Calculated properties

Within PBE, Bi2FeAlO6 (R3, No. 146) ((11-20) plane strained biaxially by +2.4%, remaining dimensions unchanged) is found to have a calculated band gap of 1.0 eV.
Within HSE06@PBE, GaAlO3 (R-3) (-1.5% biaxial strain in the (0001) plane) is found to have a calculated band gap of 5.7 eV. In the lab, GaAlO3 (alloy, R-3c) shows a band gap of 6.45 eV (film, XPS energy-loss onset).
Within PBE0@PBE, BaCaHfZrO6 (Pmmm, No. 47) (at a pressure of 6 GPa) is found to have a calculated band gap of 6.0 eV.
Within r²SCAN, InGaAl2N4 (Pm) is found to have a calculated band gap of 2.2 eV.
Hf2Sn2S7Te (Cm, No. 8) (at a pressure of 2 GPa) was studied in HSE06, where its calculated band gap equals 0.5 eV.
Within PBE, Tl-1201 (Sr2CuTlO5) (P4/mmm) is found to have a calculated band gap of 0.0 eV.
W2Mo2Se7Te (P3m1, No. 156) was studied in GFN1-xTB (tight binding), where its calculated band gap equals 0.8 eV.
GeSiO4 (I41/a) (on the lattice of SnSiO4) was studied in PBE0@PBE, where its calculated band gap equals 3.4 eV.
A 2D sheet of Hf3TiSe8 (+0.5% in-plane uniaxial strain perpendicular to the shortest lattice vector) was studied in HSE06, where its calculated band gap equals 1.0 eV.
Within PBE, Zn2Al3InSe8 (C2) is found to have a calculated band gap of 1.8 eV.
Sc2InGaO6 (P-6m2, No. 187) (at a pressure of 3 GPa) was studied in r²SCAN+rVV10, where its calculated band gap equals 3.1 eV.
Within PBEsol, Au4InSi (C2, No. 5) is found to have a calculated band gap of 0.0 eV.
A 2D sheet of molybdenum diselenide (strained -0.5% along both in-plane axes) was studied in r²SCAN+rVV10, where its calculated band gap equals 1.7 eV.
hafnium titanate (Pmmm, No. 47) was studied in PBE, where its calculated band gap equals 1.9 eV. In experiments on HfTiO4 (orthorhombic, Pbcn), the optical gap is 3.42 eV (film, annealed, indirect allowed transition, XPS Hf:Ti 0.38:0.62, optical absorption).
LaVO3 (Pnma) (+1% biaxial strain in the (001) plane) was studied in LDA, where its calculated band gap equals 0.0 eV. When unstrained LaVO3 (perovskite, Pnma) is measured, the optical gap is 1.0 eV (approximate value).
A 2D sheet of SnTeSe was studied in HSE06 (remark: doubtful: the step to a band edge, which was taken from another method's bands, may not hold here), where its calculated band gap equals 0.0 eV.
ZrPtSi (F-43m, No. 216) (in the TiPtSi lattice) was studied in PBE, where its calculated band gap equals 1.6 eV.
GaBP2 (P3m1, No. 156) (+1.6% isotropic strain within the (0001) plane) was studied in PBE+D3(BJ), where its calculated band gap equals 0.4 eV.
Within HSE06, HfTi3O8 (Cm, No. 8) (+2.4% isotropic strain within the (001) plane) is found to have a calculated band gap of 3.4 eV.
Within RPBE, PbCaHf2O6 (P4/mmm, No. 123) (at a pressure of 1.5 GPa) is found to have a calculated band gap of 3.4 eV.
W2CrO9 (Cmmm, No. 65) was studied in PBEsol, where its calculated band gap equals 0.0 eV.
Within HSE06+D4, silver sulfide (Cmcm, No. 63) (remark: doubtful: the step to a band edge, which was taken from another method's bands, may not hold here) is found to have a calculated band gap of 1.6 eV. Experiment gives Ag2S (α, acanthite, P21/c) a band gap of 0.9 eV (300 K, direct).
PbLi2Sn (Fm-3m, No. 225) was studied in HSE06, where its calculated band gap equals 0.0 eV.
P-gold(I) bromide (-4.5% uniaxial deformation along [100]) was studied in r²SCAN+D4, where its calculated band gap equals 1.8 eV.
zinc chloride (P-3m1, No. 164) was studied in rev-vdW-DF2, where its calculated band gap equals 4.0 eV.
In2ClI (Amm2) (+3.6% biaxial strain in the (001) plane) was studied in HSE06, where its calculated band gap equals 1.8 eV.
BaPbZr2O6 (Cm) (-2.25% biaxial strain in the (100) plane) was studied in LDA, where its calculated band gap equals 3.4 eV.
Within GFN1-xTB (tight binding), beta-silicon nitride (P6_3/m, No. 176) (+1% isotropic strain within the (0001) plane) is found to have a calculated band gap of 4.6 eV. In experiments on unstrained Si3N4 (amorphous), the band gap is 5.0 eV (approximate value).
Within HSE06, La2ScTaO7 (Cmmm, No. 65) (in the La2LuTaO7 lattice) is found to have a calculated band gap of 4.3 eV.
Within PBEsol, HfTi2Si2 (I4/mmm, No. 139) is found to have a calculated band gap of 0.0 eV.
Within PBE0, ruthenium diselenide (Pnnm, No. 58) (-1.6% uniaxial deformation along [010]) is found to have a calculated band gap of 2.1 eV. Experimentally, unstrained RuSe2 (Pa-3) has a band gap of 0.9 eV.
KF (Fm-3m) (at 5 GPa) was studied in HSE06@PBE, where its calculated band gap equals 9.0 eV. In experiments on KF (Fm-3m) at ambient pressure, the band gap is 10.9 eV.